DFT results

Compound; Space group; System; measured; Method; Remark; Result
Mg5S4Te; I4/m; -; -; PBE0@PBE; -; calculated band gap 3.7 eV
AsNb4P3; #5; (010)-plane biaxial strain: +1%; -; GGA-PBEsol; -; "strain energy per atom 3.559 meV/atom; average of the two in-plane principal stresses (tension taken as positive) 3.724 GPa"
Ga2NSb; #115; -; -; LDA; -; average volume per atom 18 Å³ per atom
TaNbO4; Cmmm; at 9 GPa; -; GGA-PBE; -; average volume per atom 12 Å³ per atom
InScO3; P2/m; -; -; SevenNet-0 (machine-learned potential); -; E_form -2.4 eV per atom
Al2Ge2Te5; #164; external pressure of 4 GPa; -; rev-vdW-DF2; -; "length of lattice vector a 4.015 angstrom; unit cell dimension c 16.15 angstrom; ρ_calc 6.166 g/cm3; ⟨dNN⟩ 2.810 angstrom; shortest Al–neighbor distance in the first coordination shell 2.695 angstrom; longest Al–X distance (X = first-shell neighbor) 2.925 angstrom"
BrClK2; #166; [11-20] axis strained uniaxially by +1.5%; -; PBEsol+D3(BJ); -; calculated minimum vertical band gap 4.333 eV
Mn3O9TaV; #4; -; -; PBE+U; -; E_form -2.3 eV per atom
AuIn4Pd3; #156; -; -; rSCAN; -; calculated band gap 0.0 eV
AlBNP; #8; [001] axis strained uniaxially by +1%; -; PET-OMAD-S (machine-learned potential); -; average volume per atom 12 Å³ per atom
DyMn4P2; #136; -; -; GGA-PBE; -; E_form -0.7 eV per atom
Au3In2; #164; (0001) plane strained biaxially by +2.4%, remaining dimensions unchanged; -; PET-MAD-S 1.6 (machine-learned potential); -; "strain energy per atom 13.26 meV/atom; average of the two in-plane principal stresses (tension taken as positive) 3.911 GPa"
B2Co3Pd; #42; [001] axis strained uniaxially by +1.5%; -; PET-OMat-S (machine-learned potential); -; "strain energy per atom 1.502 meV/atom; stress along the uniaxial loading direction (positive for tension) 3.382 GPa"
N6NbTa2V3; #174; (0001)-plane biaxial strain: +1%; -; GGA-PBEsol; -; calculated band gap 0.0 eV
AsBa4Bi2PZn2; #8; (001)-plane biaxial strain: +3%; -; GGA-PBE; -; me* 0.71 m₀
gray antimony (Sb); -; -; volume = 29.96 Å³/atom (4 K, diffraction); rSCAN; -; average volume per atom 32 Å³ per atom
YGaO3; P63/mmc; -; -; GGA-PBE; -; "lowest optical-branch frequency at the BZ center (negative for an imaginary mode) 91.15 cm^-1; mean electronic dielectric constant ε∞ 4.230; mean long-wavelength refractive index 2.057; linear birefringence (e-ray index minus o-ray index) -0.006"
HfN2Zr; #123; -; -; GGA-PBE; -; average volume per atom 12 Å³ per atom
cubic O3W; -; [111] axis strained uniaxially by +3%; -; GGA-PBE; -; "strain energy per atom 7.477 meV/atom; stress along the uniaxial loading direction (positive for tension) 5.869 GPa"
AlB5P6; Cm; +1.6% uniaxial strain along [100]; -; GGA-PBE; -; me* 0.34 m₀
S2Se2TaW; -; sheet, uniaxial strain of -0.8% in the sheet plane, transverse to the shortest primitive vector; -; PBE+SOC; doubtful; electron work function 5.5 eV
S2Ti; #122; external pressure of 1 GPa; S2Ti (C2/m) at ambient pressure: volume = 39.12 Å³/atom (diffraction); GFN1-xTB (tight binding); doubtful: it relaxed to a cell whose proportions differ from the given one's by over 8%; average volume per atom 21 Å³ per atom
AsIn2P; #115; -; -; r2SCAN+D3(BJ); -; "VRH shear modulus G 32.26 GPa; polycrystalline Young's modulus (Hill) 83.16 GPa; single-crystal elastic constant C11 116.1 GPa; single-crystal elastic constant C12 28.71 GPa; single-crystal elastic constant C13 51.82 GPa"
MgO4Zn3; #6; -; Mg0.25Zn0.75O (alloy, wurtzite, P63mc): band gap = 3.8 eV (film, 300 K, optical absorption); PBEsol+D3(BJ); -; calculated band gap 1.2 eV
SbBr3; C2/m; -; -; GW (G0W0@PBEsol); -; calculated band gap 3.2 eV
MgO6Sn2Zn; #146; -; -; SevenNet-0+D3(BJ) (machine-learned potential); -; "VRH shear modulus G 55.54 GPa; polycrystalline Young's modulus (Hill) 148.5 GPa; single-crystal elastic constant C11 267.5 GPa; single-crystal elastic constant C12 133.1 GPa; single-crystal elastic constant C13 97.36 GPa; single-crystal elastic constant C33 199.3 GPa"
BCSiV; #160; at the lattice parameters of BVCGe; -; r2SCAN+rVV10; -; mean Fermi speed 2.243 10⁵ m/s
Al; #225; -; volume = 16.60 Å³/atom (diffraction); r2SCAN+D3(BJ); -; average volume per atom 16 Å³ per atom
NbS2Se2W; #156; (0001)-plane biaxial strain: +1.6%; -; LDA; -; D(E) averaged from about 0.2 eV below to about 0.2 eV above EF 0.474 states/eV per atom
Cu3MgPdV3; #99; (001)-plane biaxial strain: +2.4%; -; GGA-PBEsol; -; average volume per atom 13 Å³ per atom
LiNaNbO6Ta; #146; -; -; GGA-PBE; -; calculated band gap 3.2 eV
GaSe2Tl; -; sheet; -; GGA-PBE; -; calculated minimum vertical band gap 0.837 eV